DFT results

| crystal | symmetry | case | functional | remark | result | experiment |
|---|---|---|---|---|---|---|
| AgAlS2O8 | C2/m | - | r²SCAN | - | optical transition energy (median) 12.87 eV | - |
| ordered Ba0.5Sr0.5Co2O4 | P-3, trigonal | [0001] axis strained by +3%, remaining dimensions unchanged | r²SCAN | - | highest spin moment of any atom 2.564 μB | - |
| ordered ZrI2.5Br0.5 | Amm2, orthorhombic | constrained to the Zr2I5Cl lattice | vdW-DF3-opt2 | doubtful: a control may not isolate what it is meant to, or may not be quite as described | computed band-gap energy 0.00 eV | - |
| ordered In0.4Al0.6As0.8Sb0.2 | Imm2, orthorhombic | - | MS2 | - | computed band-gap energy 1.16 eV | - |
| Sc6AsP2Sb3 | C2/m, monoclinic | - | r²SCAN | - | electronic density of states near the Fermi level (within about 0.4 eV) 0.197 states/eV per atom | - |
| tetragonal silver indium selenide | - | uniaxially strained by +0.8% along [001] | HSE | - | computed band-gap energy 0.99 eV | unstrained AgInSe2 (I-42d): band gap = 1.18 eV |
| RbAgHgSe2 | I-4m2, tetragonal | - | mBEEF | - | conduction-band effective mass 0.15 m_0 | - |
| Nb2WMo4 | Fmm2 | at 2 GPa | r²SCAN | - | cell volume per atom 16.2 Å^3/atom | - |
| HfZr2Se6 | P-31c, trigonal | - | SG4 | doubtful: it includes the strain energy of another functional's geometry | E − E(P-31m order, 67% unlike pairs) 0.001 meV atom⁻¹ | - |
| Rb2MoOCl5 | I4mm, tetragonal | +2% biaxial strain in (110), no Poisson relaxation | PBEsol+DMFT | - | largest paramagnetic-state d-shell local moment at long times 0.935 μB; maximum equal-time d-shell moment 1.737 μB | - |
| TlHF2 | P63/mmc | - | RPA@r²SCAN | - | formation enthalpy -1.72 eV per atom | - |
| MoSn3Se8 | P3m1 | - | rev-vdW-DF2 | - | formation enthalpy -0.29 eV per atom | - |
| ordered Ge0.5Sn0.5O2 | C2, monoclinic | at 5 gigapascals | GGA-PBEsol | - | computed lowest direct band-gap energy E_dir 1.396 eV | - |
| Ag5Sn | R32, rhombohedral | - | PET-OMat-S (machine-learned potential) | - | frequency of the lowest Γ-point optical mode (negative values denote imaginary frequencies) 61.45 cm⁻¹ | - |
| TaTiW2 | P4/mmm, tetragonal | - | r²SCAN | - | electronic density of states near the Fermi level (within about 0.4 eV) 1.149 states/eV per atom; total energy with respect to the Fm-3m-ordered phase 14.14 meV atom⁻¹ | - |
| ordered In0.25Ga0.5Al0.25Sb | Fmm2, orthorhombic | - | PBEsol+D3 | doubtful: it includes the strain energy of another functional's geometry | total energy with respect to the I-4-ordered phase 1.981 meV atom⁻¹ | - |
| ordered SbSe1.5S0.5 | Cm, monoclinic | - | rVV10 | - | computed lowest direct band-gap energy E_dir 0.709 eV | - |
| CaGa2Se2Te2 | Cccm, orthorhombic | - | GGA-PBEsol | - | directionally averaged hole effective mass (harmonic mean) 0.500 m_0; Hill-averaged shear modulus GH 15.96 GPa; VRH Young's modulus 41.32 GPa; isotropic Poisson ratio (VRH) 0.295; longitudinal wave velocity of the polycrystalline aggregate 3.275 km/s | - |
| Ca2Fe2Ga2C | C2/m, monoclinic | - | GGA-PBEsol | - | formation enthalpy -0.22 eV per atom | - |
| FeCu7 | Fm-3m, cubic | - | GGA-PBEsol | not the ground state | net spin moment 0.31 μB/atom | - |
| Ga2STe2 | Imm2 | +1.5% biaxial strain in the (100) plane | HLE17 | - | directionally averaged hole effective mass (harmonic mean) 0.649 m_0 | - |
| Sc4RuAu2Ga | R-3m, rhombohedral | - | SG4 | - | electronic density of states near the Fermi level (within about 0.2 eV) 0.633 states/eV per atom | - |
| Ge5SSe3Te | R3m | R3m order with 7% unlike pairs | GAM | doubtful: it includes the strain energy of another functional's geometry | E − E(R3m order, 29% unlike pairs) 0.580 meV atom⁻¹ | - |
| CuO | P42/mmc | +1.5% shear strain between [001] and [100] | GGA-PBEsol | - | electronic density of states near the Fermi level (within about 0.2 eV) 0.546 states/eV per atom; Fermi velocity averaged over the Fermi surface 3.054 10⁵ m/s; strain energy 0.064 meV atom⁻¹; shear stress 0.115 GPa | - |
| C18H10I2N2 | P21/c | - | r²SCAN+D3(BJ) | - | directionally averaged hole effective mass (harmonic mean) 2.565 m_0 | - |
| InAlO3 | Pm-3m, cubic | - | LAK | doubtful | electronic density of states near the Fermi level (within about 0.2 eV) 0.219 states/eV per atom | - |
| Ru4AgGa5 | P4/mmm | - | GGA-PBEsol | - | cell volume per atom 13.9 Å^3/atom | - |
| wolframite nickel tungstate | - | uniaxially strained by +4.5% along [010] | WC | - | net spin moment 0.33 μB/atom | - |
| ordered RbO4I0.5Br0.5 | I-4m2, tetragonal | - | SG4 | - | cell volume per atom 20.1 Å^3/atom | - |
| CrCoPt6 | P4mm, tetragonal | +1% (001) biaxial strain | HSE | - | computed band-gap energy 0.00 eV | - |
| rutile hafnium oxide | P4_2/mnm, tetragonal | - | MACE-MPA-0 (machine-learned potential) | - | cell volume per atom 12.7 Å^3/atom | HfO2 (P21/c): volume = 11.53 Å³/atom (diffraction) |
| ZrNi2Si2 | I4/mmm, tetragonal | - | GGA-PBEsol | - | K0 185 GPa | - |